{"compound": "K3Cl2Br", "space_group": "P-3m1", "method": "r2SCAN0", "calculated band gap E_g [eV]": 6.76}
{"compound": "Cu2AlBSe4", "space_group": "#82", "system": "-3% uniaxial strain along [001]", "method": "HSEsol", "V/N [Å³/atom]": 18.7}
{"compound": "ZrMo2C", "space_group": "#194", "method": "DFT-PBEsol", "wavenumber of the lowest-lying optical phonon at the Brillouin zone centre (negative if imaginary) [cm⁻¹]": -34.30}
{"compound": "MgZnO2", "space_group": "C2/m", "system": "at 2.5 GPa", "method": "DFT-HSE06", "calculated E_g (direct) [eV]": 4.359, "experiment": "MgZnO2 (alloy, P63mc): band gap 4.5 eV (film)"}